DFT results

| compound | symmetry | system | theory | remark | result | experiment |
|---|---|---|---|---|---|---|
| ZnSiO3 | C2/m, monoclinic | - | MACE-MPA-0 (machine-learned potential) | - | formation energy -2.20 eV/atom | ZnSiO3 (phase not stated): formation enthalpy = -1260 kJ/mol (298 K) |
| alpha-PtO2 | P63mc, hexagonal | nanosheet, 5-layer stack | DFT-LDA | - | calculated smallest direct gap 1.734 eV | - |
| Bi2Sb4Se3Te6 | - | Sn substituting for Sb (site 1 of 2) in a sheet, 12.5% Sn | PBE+D3(BJ) | - | work function 4.91 eV | - |
| C7Si | P3m1 | (11-20) surface, 5.3 Å film | DFT (PBE) | - | work function 4.50 eV | - |
| Hf8C3N5 | P-1 | neutral Hf vacancy (site 2 of 4), 32-atom cell, from the pure elements | r2SCAN meta-GGA | - | formation energy 4.91 eV | - |
| Bi2Sb2SeSTe4 | - | sheet | PBE0@PBE | - | calculated widest gap near the Fermi level 1.796 eV; calculated gap between filled and empty levels 1.796 eV | - |
| Bi4PO4Cl | C2/m, monoclinic | - | SevenNet-l3i5 (machine-learned potential) | without LO-TO splitting | highest zone-center phonon 466 cm-1 | - |
| ordered Ga0.4Al0.6P0.4As0.6 | R3m, rhombohedral | (11-20)-oriented surface, 4.0-Å-thick slab | DFT (PBE) | doubtful: it includes the strain energy of another functional's geometry | surface energy 0.57 J/m2 | - |
| TiMoAl4 | P2/m | (100) surface, 12.2 Å film | EAM (force field) | - | surface energy 1.51 J/m2 | - |
| FePd2Co3Ni3 | P31m | - | DFT (PBEsol) | - | density 9.880 g/cm³; mean distance to the nearest neighbour 2.459 Å; lattice constant a 4.423 Å; lattice constant c 6.166 Å; mean distance from Fe to its 12 nearest neighbours 2.561 Å; mean distance from Pd to its 12 nearest neighbours 2.570 Å | - |
| AuCsI2Cl | I4/mmm, tetragonal | - | DFT (PBEsol) | - | electron effective mass 0.15 m_e | - |
| PTaC2 | P3m1, trigonal | nanosheet, 2-layer stack | PBE+D3(BJ) | - | mean distance to the nearest neighbour 1.950 Å; height between the outermost atoms 21.88 Å; mean spacing of the layers 12.56 Å | - |
| NbNaO3 | R3c, rhombohedral | - | WC | - | calculated band gap 2.84 eV | NbNaO3 (Pbcm): band gap = 3.28 eV (approximate) |
| InS | P-6m2, hexagonal | nanosheet, 1 layer thick | HSE06+D3(BJ) | - | calculated band gap 2.84 eV | bulk InS (orthorhombic, Pnnm): band gap = 2.11 eV (single crystal, 10 K, optical absorption) |
| wurtzite AlAs | P63mc, hexagonal | (10-10)-oriented surface, 6.9-Å-thick slab | HSE06@PBE | - | calculated band gap 2.29 eV | bulk AlAs (F-43m): band gap = 2.17 eV (298 K) |
| ordered Mg0.2Zn0.8O | C2/m, monoclinic | (100)-oriented surface, 13.0-Å-thick slab | r2SCAN meta-GGA | - | electron affinity 4.72 eV | Mg0.2Zn0.8O (P63mc): electron affinity = 3.7 eV (film, UPS and UV-vis Tauc gap) |
| PtCs2C2 | P-3m1, trigonal | Au on the Pt site (Au_Pt), substitution level 1/6 | r2SCAN meta-GGA | - | lattice constant a 5.720 Å; lattice constant c 5.224 Å; mean distance from the doped site to its 2 nearest neighbours 1.987 Å; change in volume per atom 0.985 % | - |
| AlIn2Sc3N6 | C2/m, monoclinic | (100)-oriented surface, 13.5-Å-thick slab | DFT (PBE) | - | mean distance to the nearest neighbour 2.172 Å; distance between the film's outermost nuclei 11.26 Å; shortest distance between two atoms 2.086 Å | - |
| VPtSi | F-43m | (110) surface, 6.2 Å film | RPBE | doubtful | magnetic moment 0.30 μB/atom | - |
| GeSiCSn | R3m, rhombohedral | (11-20)-oriented surface, 7.5-Å-thick slab | PBE+D3 | doubtful: it includes the strain energy of another functional's geometry | surface energy 1.22 J/m2 | - |
| Pt3LaSi | Pm, monoclinic | - | r2SCAN meta-GGA | - | density of states within about 0.4 eV of the Fermi level 0.480 states/eV per atom | - |
| Pd | - | slab cut parallel to the (10-10) plane, approximately 9 Å thick, with Ru on the outermost Pd sites | DFT (PBEsol) | - | work function 5.38 eV | - |
| reidite (ZrSiO4) | I41/a | (001) surface, 7.8 Å film | HSE06@PBE | - | calculated smallest direct gap 6.332 eV | - |
| Mg2Zn4S3Te3 | Cm | (010) surface, 12.4 Å film | PBEsol+D3(BJ) | - | electron affinity 3.79 eV | - |